1. BaPt3Ag2 (P6/mmm, No. 191): r²SCAN density of states within about 0.2 eV of the Fermi level 0.298 states/eV per atom
2. InBiSbTe (P-1, No. 2): HISS (remark: doubtful: it includes the strain energy of another functional's geometry) energy of mixing from InSb2Te and InBi2Te in the P-1 structure -4.116 meV/atom
3. Cs2Cd2SnTe4 (C2/m), -2% uniaxial strain along [100]: LDA energy relative to the unstrained cell 1.887 meV/atom, uniaxial stress, positive in tension -0.882 GPa
4. BaSrNb2O6 (Fm-3m, No. 225): PBEsol (remark: doubtful: the cell and its end members may not have kept one structure) energy of mixing from BaNbO3 and SrNbO3 in the Pm-3m structure 3.074 meV/atom
5. SrCuYSe3 (P2_1/m, No. 11): PET-OMAD-S+D3(BJ) (machine-learned potential) formation energy -1.57 eV per atom
6. BaSrCl4 (R-3m, No. 166): SevenNet-l3i5 (machine-learned potential) volume 31.5 Å³ per atom
7. yttrium sulfide (Y2S3) (Fddd, No. 70), in the Sc2S3 lattice: PBEsol lowest optical phonon at the zone centre (negative if imaginary) 47.60 cm⁻¹
8. MgZn5S4Se2 (P3m1): DD-PBE0 calculated smallest direct gap 2.966 eV
9. CuZn2Al (I-4m2, No. 119): PBEsol resistivity at 300 K 5.9 μΩ cm
10. Ca4Cd (I4/m, No. 87): PET-OMAD-S (machine-learned potential) (remark: without LO-TO splitting) highest zone-center phonon frequency 157 cm⁻¹
11. SnSc4Te7 (P-3m1, No. 164): LDA volume 28.0 Å³ per atom
12. NaSc2NbO6 (R3, No. 146): HSE06 formation energy -3.13 eV per atom
13. TaAgCu2 (Fm-3m, No. 225): r²SCAN resistivity at 300 K 25.9 μΩ cm
14. TiAs2O6F2 (P-3, No. 147): rVV10 (remark: without LO-TO splitting) highest zone-center phonon frequency 884 cm⁻¹
15. Ti3Sn (Pm-3m, No. 221), +1.6% isotropic strain within the (001) plane: BEEF-vdW density of states within about 0.2 eV of the Fermi level 1.507 states/eV per atom, mean Fermi velocity 1.898 10⁵ m/s, energy relative to the unstrained cell 0.931 meV/atom, mean in-plane stress, positive in tension 0.421 GPa
16. CsAg2Cl2I (P21/m): r²SCAN mean electron effective mass 0.48 electron masses
17. Mg2ScZrAu2Cu2 (P-4m2, No. 115): PBEsol lowest optical phonon at the zone centre (negative if imaginary) 37.13 cm⁻¹, resistivity from phonons at 300 K (in the basal plane) 32.22 μΩ cm, resistivity from phonons at 300 K (along c) 27.90 μΩ cm, electron-phonon coupling constant λ 0.572, electrons' mean free path at 300 K 4.188 nm
18. TiMoReS6 (Cm, No. 8), at 3 gigapascals: rVV10 density of states within about 0.2 eV of the Fermi level 0.205 states/eV per atom
19. BeHg3S4 (I-42m), +0.5% biaxial strain in the (001) plane: HISS lowest optical phonon at the zone centre (negative if imaginary) 37.62 cm⁻¹
20. InGa3N4 (P-4m2, No. 115), uniaxial strain ε = +1.5% along [100]: r²SCAN calculated smallest direct gap 1.172 eV [lab value: In0.25Ga0.75N (alloy, wurtzite, P63mc): band gap 2.71 eV (film, spectroscopic ellipsometry)]
21. strontium metatantalate (SrTa2O6) (C2/m, No. 12), applied [100]–[010] shear of +3.6%: r²SCAN lowest optical phonon at the zone centre (negative if imaginary) 104.9 cm⁻¹, mean electronic relative permittivity 3.616, long-wavelength refractive index (mean over directions) 1.902
22. HfTiSe2Te2 (Pm, No. 6): r²SCAN (remark: doubtful: it includes the strain energy of another functional's geometry) formation energy -1.16 eV per atom
23. TaNi2 (I4/mmm, No. 139): PBEsol density of states within about 0.4 eV of the Fermi level 0.485 states/eV per atom, highest zone-centre vibration of the computed cell 257.4 cm⁻¹
24. manganese (Mn) (R-3m, No. 166), +1% isotropic strain within the (0001) plane: MEAM (force field) (remark: without LO-TO splitting) highest zone-center phonon frequency 212 cm⁻¹
25. ZrSn2S4Se2 (P3m1, No. 156), uniaxial strain ε = +3% along [11-20]: rVV10 lowest optical phonon at the zone centre (negative if imaginary) 21.09 cm⁻¹
26. RaCaSe2 (R-3m, No. 166), in the RaPbSe2 lattice: HISS calculated smallest direct gap 3.602 eV
27. CsRbBr2 (P-6m2, No. 187), (1,1) superlattice: HSE06 calculated band gap 5.11 eV
28. Ca2CuS3 (Immm): r²SCAN density of states within about 0.2 eV of the Fermi level 0.111 states/eV per atom
29. germanium telluride (GeTe) (P3m1, No. 156): M06-SX density of states within about 0.4 eV of the Fermi level 0.066 states/eV per atom
30. AgBiF4 (P4/mmm, No. 123): LDA lowest optical phonon at the zone centre (negative if imaginary) 73.99 cm⁻¹
31. L12 TaIr3, at 8 gigapascals: r²SCAN volume 14.5 Å³ per atom [lab value: TaIr3 (Pm-3m) at ambient pressure: volume 14.70 Å³/atom (diffraction)]
32. Co4Al4SiGe3 (I4mm, No. 107): PBEsol+SOC (remark: doubtful: it includes the strain energy of another functional's geometry) energy of mixing from CoAlGe and CoAlSi in the P4/nmm structure 3.310 meV/atom